First-principles data

Ta5VPdAu [Pmm2], 1 + 1 superlattice
functional: PET-OMat-S (machine-learned potential)
Hill shear modulus: 64.21 GPa
polycrystalline Young's modulus (Hill): 172.7 GPa
highest phonon frequency at q = 0 for the cell used in the calculation: 259.1 cm-1
ν_VRH: 0.345
polycrystalline longitudinal elastic wave velocity vl: 4.222 km/s
speed of sound (shear waves, polycrystal): 2.054 km/s

strontium magnesium selenide (Sr3MgSe4) [P4/mmm]
functional: PET-MAD-S 1.6 (machine-learned potential)
Hill shear modulus: 31.97 GPa
polycrystalline Young's modulus (Hill): 78.36 GPa
elastic stiffness constant C11: 86.49 GPa
elastic stiffness constant C12: 36.15 GPa
elastic stiffness constant C13: 18.72 GPa
elastic stiffness constant C33: 108.2 GPa

intermetallic AgAu [Pmma], superlattice with a 1 + 1 repeat
functional: HSE06
Hill shear modulus: 33.18 GPa
polycrystalline Young's modulus (Hill): 90.81 GPa
ν_VRH: 0.368
polycrystalline longitudinal elastic wave velocity vl: 3.327 km/s
speed of sound (shear waves, polycrystal): 1.518 km/s
elastic-constant Debye temperature TD: 195.9 K

ZrTaV2GeSi [Pm], superlattice with a 2 + 2 repeat
functional: SevenNet-0 (machine-learned potential)
Hill shear modulus: 37.71 GPa
polycrystalline Young's modulus (Hill): 105.4 GPa
ν_VRH: 0.397
polycrystalline longitudinal elastic wave velocity vl: 5.175 km/s
speed of sound (shear waves, polycrystal): 2.136 km/s
elastic-constant Debye temperature TD: 286.2 K

CoAgPtNiAl4 [Pmmm], superlattice with a 1 + 1 repeat
functional: MACE-MPA-0 (machine-learned potential)
Hill shear modulus: 53.76 GPa
polycrystalline Young's modulus (Hill): 145.2 GPa
highest phonon frequency at q = 0 for the cell used in the calculation: 348.1 cm-1
ν_VRH: 0.351
polycrystalline longitudinal elastic wave velocity vl: 5.356 km/s
speed of sound (shear waves, polycrystal): 2.568 km/s

Li4CaPbP2H2 [C2/m], 2 + 2 superlattice
functional: SevenNet-0 (machine-learned potential)
Hill shear modulus: 22.68 GPa
polycrystalline Young's modulus (Hill): 57.61 GPa
ν_VRH: 0.270
polycrystalline longitudinal elastic wave velocity vl: 4.494 km/s
speed of sound (shear waves, polycrystal): 2.523 km/s
elastic-constant Debye temperature TD: 333.1 K

ordered Mo0.5W0.5 [P4/mmm], superlattice with a 3 + 3 repeat
functional: PBEsol
remark: doubtful: differences from other cells or methods may come from unequal k-meshes, smearings or other settings
Hill shear modulus: 136.5 GPa
polycrystalline Young's modulus (Hill): 355.9 GPa

In2Se2TeS [Cm], superlattice with a 1 + 1 repeat
functional: PET-MAD-S 1.6 (machine-learned potential)
Hill shear modulus: 13.13 GPa
polycrystalline Young's modulus (Hill): 33.04 GPa
highest phonon frequency at q = 0 for the cell used in the calculation: 268.7 cm-1
ν_VRH: 0.258
polycrystalline longitudinal elastic wave velocity vl: 2.723 km/s
speed of sound (shear waves, polycrystal): 1.556 km/s

ordered IrSn0.5Ge0.5 [P-6m2], superlattice with a 1 + 1 repeat
functional: PET-OMat-S (machine-learned potential)
Hill shear modulus: 55.12 GPa
polycrystalline Young's modulus (Hill): 148.6 GPa
highest phonon frequency at q = 0 for the cell used in the calculation: 183.5 cm-1
ν_VRH: 0.348
polycrystalline longitudinal elastic wave velocity vl: 4.257 km/s
speed of sound (shear waves, polycrystal): 2.056 km/s

palladium platinum zinc oxide (PdPtZn2O4) [R-3m], superlattice with a 1 + 1 repeat
functional: MACE-MPA-0 (machine-learned potential)
Hill shear modulus: 42.91 GPa
polycrystalline Young's modulus (Hill): 115.2 GPa
elastic stiffness constant C11: 148.1 GPa
elastic stiffness constant C12: 81.34 GPa
elastic stiffness constant C13: 81.39 GPa
elastic stiffness constant C33: 408.9 GPa

zincblende mercury selenide [F-43m]
functional: Stillinger-Weber (force field)
Hill shear modulus: 18.81 GPa
polycrystalline Young's modulus (Hill): 50.32 GPa
elastic stiffness constant C11: 70.47 GPa
elastic stiffness constant C12: 42.16 GPa
elastic stiffness constant C44: 22.76 GPa
ν_VRH: 0.338
lab value: shear modulus 14.8 GPa (isotropic average of measured elastic constants), C11 59.5 GPa (single crystal, 298 K), C12 51 GPa (single crystal), C44 22 GPa (single crystal, 298 K), Poisson's ratio 0.361 (isotropic average of measured elastic constants)

palladium silver gold selenide (PdAgAuSe) [C2/m], superlattice with a 2 + 2 repeat
functional: PET-OMAD-S (machine-learned potential)
Hill shear modulus: 16.44 GPa
polycrystalline Young's modulus (Hill): 46.59 GPa
ν_VRH: 0.417
polycrystalline longitudinal elastic wave velocity vl: 3.164 km/s
speed of sound (shear waves, polycrystal): 1.194 km/s
elastic-constant Debye temperature TD: 154.9 K

platinum indium silicide (PtInSi) [P4/nmm]
functional: SevenNet-l3i5 (machine-learned potential)
Hill shear modulus: 12.55 GPa
polycrystalline Young's modulus (Hill): 36.03 GPa
elastic stiffness constant C11: 128.2 GPa
elastic stiffness constant C12: 73.40 GPa
elastic stiffness constant C13: 81.49 GPa
elastic stiffness constant C33: 114.8 GPa

intermetallic GdTi2Ir2 [I4/mmm]
functional: MACE-MPA-0 (machine-learned potential)
Hill shear modulus: 35.35 GPa
polycrystalline Young's modulus (Hill): 97.55 GPa
elastic stiffness constant C11: 176.5 GPa
elastic stiffness constant C12: 110.3 GPa
elastic stiffness constant C13: 115.0 GPa
elastic stiffness constant C33: 183.3 GPa

CsKNbVN4 [F-43m], superlattice with a 1 + 1 repeat
functional: SevenNet-0 (machine-learned potential)
Hill shear modulus: 23.19 GPa
polycrystalline Young's modulus (Hill): 64.94 GPa
elastic stiffness constant C11: 124.6 GPa
elastic stiffness constant C12: 100.7 GPa
elastic stiffness constant C44: 36.06 GPa
highest phonon frequency at q = 0 for the cell used in the calculation: 961.4 cm-1

ordered Ti3Ta0.5Nb0.5 [P21/m], superlattice with a 2 + 2 repeat
functional: PET-OMAD-S (machine-learned potential)
remark: doubtful: it relaxed to a cell whose proportions differ from the given one's by over 8%
Hill shear modulus: 41.36 GPa
polycrystalline Young's modulus (Hill): 111.7 GPa
ν_VRH: 0.350
polycrystalline longitudinal elastic wave velocity vl: 5.114 km/s
speed of sound (shear waves, polycrystal): 2.455 km/s
elastic-constant Debye temperature TD: 319.8 K

intermetallic Zr4Ni [I4/m]
functional: MACE-MPA-0 (machine-learned potential)
Hill shear modulus: 32.51 GPa
polycrystalline Young's modulus (Hill): 88.40 GPa
elastic stiffness constant C11: 154.5 GPa
elastic stiffness constant C12: 77.25 GPa
elastic stiffness constant C13: 80.71 GPa
elastic stiffness constant C33: 157.7 GPa

Ta4ReWMnCr [Pm], superlattice with a 2 + 2 repeat
functional: PET-OMat-S (machine-learned potential)
Hill shear modulus: 96.75 GPa
polycrystalline Young's modulus (Hill): 255.8 GPa
ν_VRH: 0.322
polycrystalline longitudinal elastic wave velocity vl: 4.826 km/s
speed of sound (shear waves, polycrystal): 2.473 km/s
elastic-constant Debye temperature TD: 328.9 K

ruthenium bismuth antimonide (Ru2BiSb) [Pmc21], superlattice with a 1 + 1 repeat
functional: SevenNet-0 (machine-learned potential)
Hill shear modulus: 28.81 GPa
polycrystalline Young's modulus (Hill): 80.05 GPa
highest phonon frequency at q = 0 for the cell used in the calculation: 161.8 cm-1
ν_VRH: 0.389
polycrystalline longitudinal elastic wave velocity vl: 3.772 km/s
speed of sound (shear waves, polycrystal): 1.606 km/s

ordered Ni3Si0.5Ge0.5 [Fm-3m], superlattice with a 1 + 1 repeat
functional: MACE-MPA-0 (machine-learned potential)
Hill shear modulus: 89.14 GPa
polycrystalline Young's modulus (Hill): 232.6 GPa
ν_VRH: 0.304
polycrystalline longitudinal elastic wave velocity vl: 6.122 km/s
speed of sound (shear waves, polycrystal): 3.245 km/s
elastic-constant Debye temperature TD: 484.0 K

tantalum manganese iron phosphide (Ta8MnFeP2) [P4/m], superlattice with a 2 + 2 repeat
functional: MACE-MPA-0 (machine-learned potential)
Hill shear modulus: 96.39 GPa
polycrystalline Young's modulus (Hill): 257.9 GPa
ν_VRH: 0.338
polycrystalline longitudinal elastic wave velocity vl: 5.258 km/s
speed of sound (shear waves, polycrystal): 2.603 km/s
elastic-constant Debye temperature TD: 346.9 K

Mg2CrMoN4 [P-3m1], 2 + 2 superlattice
functional: PET-OMat-S (machine-learned potential)
Hill shear modulus: 177.7 GPa
polycrystalline Young's modulus (Hill): 424.4 GPa
ν_VRH: 0.194
polycrystalline longitudinal elastic wave velocity vl: 9.101 km/s
speed of sound (shear waves, polycrystal): 5.606 km/s
elastic-constant Debye temperature TD: 876.5 K

K2FeRuO6 [Fm-3m], 1 + 1 superlattice
functional: CHGNet 0.3.0 (machine-learned potential)
Hill shear modulus: 47.54 GPa
polycrystalline Young's modulus (Hill): 126.7 GPa
ν_VRH: 0.333
polycrystalline longitudinal elastic wave velocity vl: 6.550 km/s
speed of sound (shear waves, polycrystal): 3.279 km/s
elastic-constant Debye temperature TD: 472.7 K

MoWPt4Pd4 [P2/m], 1 + 1 superlattice
functional: EAM (force field)
Hill shear modulus: 42.53 GPa
polycrystalline Young's modulus (Hill): 119.8 GPa
ν_VRH: 0.408
polycrystalline longitudinal elastic wave velocity vl: 4.126 km/s
speed of sound (shear waves, polycrystal): 1.627 km/s
elastic-constant Debye temperature TD: 220.8 K

Mn2Co2SiGe [P-6m2], superlattice with a 1 + 1 repeat
functional: PBEsol
Hill shear modulus: 83.11 GPa
polycrystalline Young's modulus (Hill): 219.8 GPa
highest phonon frequency at q = 0 for the cell used in the calculation: 383.4 cm-1
ν_VRH: 0.322
polycrystalline longitudinal elastic wave velocity vl: 6.275 km/s
speed of sound (shear waves, polycrystal): 3.213 km/s

intermetallic Ni2GaSnAl [P2/m], superlattice with a 1 + 1 repeat
functional: PET-OMat-S (machine-learned potential)
Hill shear modulus: 56.99 GPa
polycrystalline Young's modulus (Hill): 146.6 GPa
ν_VRH: 0.286
polycrystalline longitudinal elastic wave velocity vl: 5.138 km/s
speed of sound (shear waves, polycrystal): 2.813 km/s
elastic-constant Debye temperature TD: 375.8 K

titanium tantalum vanadium germanide (TiTaV2Ge2) [P4mm]
functional: PET-OMat-S (machine-learned potential)
Hill shear modulus: 55.75 GPa
polycrystalline Young's modulus (Hill): 150.7 GPa
elastic stiffness constant C11: 205.3 GPa
elastic stiffness constant C12: 193.3 GPa
elastic stiffness constant C13: 99.21 GPa
elastic stiffness constant C33: 324.6 GPa

Sc4SnGeS2 [P2/m], superlattice with a 1 + 1 repeat
functional: PET-MAD-S 1.6 (machine-learned potential)
remark: doubtful: it relaxed to a cell whose proportions differ from the given one's by over 8%
Hill shear modulus: 40.65 GPa
polycrystalline Young's modulus (Hill): 103.6 GPa
ν_VRH: 0.274
polycrystalline longitudinal elastic wave velocity vl: 5.414 km/s
speed of sound (shear waves, polycrystal): 3.022 km/s
elastic-constant Debye temperature TD: 367.2 K

ordered Sr0.5Ca0.5Ir [Pmc21]
functional: PET-OMAD-S (machine-learned potential)
Hill shear modulus: 24.70 GPa
polycrystalline Young's modulus (Hill): 66.17 GPa
highest phonon frequency at q = 0 for the cell used in the calculation: 278.1 cm-1
ν_VRH: 0.339
polycrystalline longitudinal elastic wave velocity vl: 3.498 km/s
speed of sound (shear waves, polycrystal): 1.725 km/s

Hf6PtPd [Pm-3]
functional: PET-OMat-S (machine-learned potential)
Hill shear modulus: 32.82 GPa
polycrystalline Young's modulus (Hill): 90.60 GPa
elastic stiffness constant C11: 199.2 GPa
elastic stiffness constant C12: 89.94 GPa
elastic stiffness constant C44: 23.04 GPa
highest phonon frequency at q = 0 for the cell used in the calculation: 202.4 cm-1

Ir3NiAu [P2/m], 1 + 1 superlattice
functional: PET-OMat-S (machine-learned potential)
Hill shear modulus: 109.3 GPa
polycrystalline Young's modulus (Hill): 285.5 GPa
ν_VRH: 0.306
polycrystalline longitudinal elastic wave velocity vl: 4.527 km/s
speed of sound (shear waves, polycrystal): 2.395 km/s
elastic-constant Debye temperature TD: 326.8 K

intermetallic AgRuRh2Co2 [Pmm2], superlattice with a 1 + 1 repeat
functional: PET-OMat-S (machine-learned potential)
Hill shear modulus: 82.54 GPa
polycrystalline Young's modulus (Hill): 206.6 GPa
highest phonon frequency at q = 0 for the cell used in the calculation: 222.5 cm-1
ν_VRH: 0.252
polycrystalline longitudinal elastic wave velocity vl: 4.819 km/s
speed of sound (shear waves, polycrystal): 2.777 km/s